First-principles data

Calculations on Ca3SbBO3 [P63/mmc] with r²SCAN+rVV10 yield a lattice thermal conductivity along a at 300 K by the Boltzmann equation in r2SCAN of 2.80 W/(m K), a lattice thermal conductivity along b at 300 K by the Boltzmann equation in r2SCAN of 2.80 W/(m K), a lattice thermal conductivity along c at 300 K by the Boltzmann equation in r2SCAN of 3.49 W/(m K), a free path beyond which half of the heat is carried at 300 K by the Boltzmann equation in r2SCAN of 22.0 nm, a mean lattice thermal conductivity with one isotope of each element at 300 K by the Boltzmann equation in r2SCAN of 3.08 W/(m K) and a share of the heat-carrying phonons' scattering that is by four-phonon collisions at 300 K by the Boltzmann equation in r2SCAN of 11.5 %.
Calculations on Ruddlesden-Popper barium orthoplumbate with r²SCAN's bands fitted to HSE06's (with spin-orbit coupling) yield a band gap of the bands used, in HSE06 with spin-orbit coupling of 2.42 eV.
With r²SCAN, for the best-conducting or the mean polarisation, we obtain for HfSBr [R3m] (wavelength: 633, thickness: 10) an energy of the lowest plasmon for the best-conducting or the mean polarisation of 1.15 eV and a photon energy at which transitions between bands give an ε2 of 1 for the best-conducting or the mean polarisation of 2.31 eV.
With HSE06, we obtain for Ba2PrGaSe5 [Cmc21] (remark: 4f levels left out) a computed band gap of 1.76 eV.
With the Boltzmann equation for a metal (on r²SCAN's electron-phonon coupling, with PBEsol's spin-orbit correction), we obtain for Sc4HfN4 [I4/m] a mean free path of electrons at 300 K in r2SCAN, with any correction for spin-orbit coupling of 9.1 nm, a phonon-limited resistivity at 300 K in r2SCAN, with any correction for spin-orbit coupling of 25.47 μΩ cm, a resistivity at 300 K of a square wire 8 nm wide in r2SCAN, with any correction for spin-orbit coupling of 46.7 μΩ cm, a Drude lifetime of the electrons at 300 K in r2SCAN, with any correction for spin-orbit coupling of 16.9 fs, a ratio of the highest to the lowest resistivity by direction in r2SCAN, with any correction for spin-orbit coupling of 1.58 and a phonon-limited resistivity at 300 K along the best direction in r2SCAN, with any correction for spin-orbit coupling of 22.34 μΩ cm.
With r2SCAN, we obtain for Ho4As3S [I4/mmm] a shear modulus of 63 GPa and a Young's modulus of 154 GPa.
Calculations on CaIn2P2 [P63/mmc] with r2SCAN yield a formation energy of -0.78 eV per atom.
Experiment gives LaSn3 (Pm-3m) a bulk modulus of 51.5 GPa (295 K, from elastic constants of the neutron phonon dispersion). With r²SCAN+rVV10, we obtain for L12 LaSn3 [Pm-3m] a bulk modulus of 62 GPa.
With ensemble Monte Carlo (on r²SCAN's valleys corrected by HSE06, with an input set by hand), we obtain for LiHg2GaS4 [I-42m] (bands: hse06, direction: fastest, kelvin: 300, field: 100, length: 50, screening: 0.0675) (remark: with an input chosen by hand) a maximum drift velocity of electrons of 1.66 10⁷ cm/s, a drift velocity of electrons at 100 kV/cm of 1.38 10⁷ cm/s and a mean velocity of electrons over their first 50 nm at 100 kV/cm of 2.21 10⁷ cm/s.
With r2SCAN, we obtain for a scheelite-type calcium molybdate(112) slab a surface energy of 0.63 J/m².
Calculations on Mg2Ti3O8 [P31c] with r2SCAN yield an electronic permittivity by r2SCAN of 4.47.
Calculations on Ti2V2C3 [C2/m] (anion: C) with r2SCAN yield an energy of hydrolysis to CH4 of -2.46 eV per H₂O.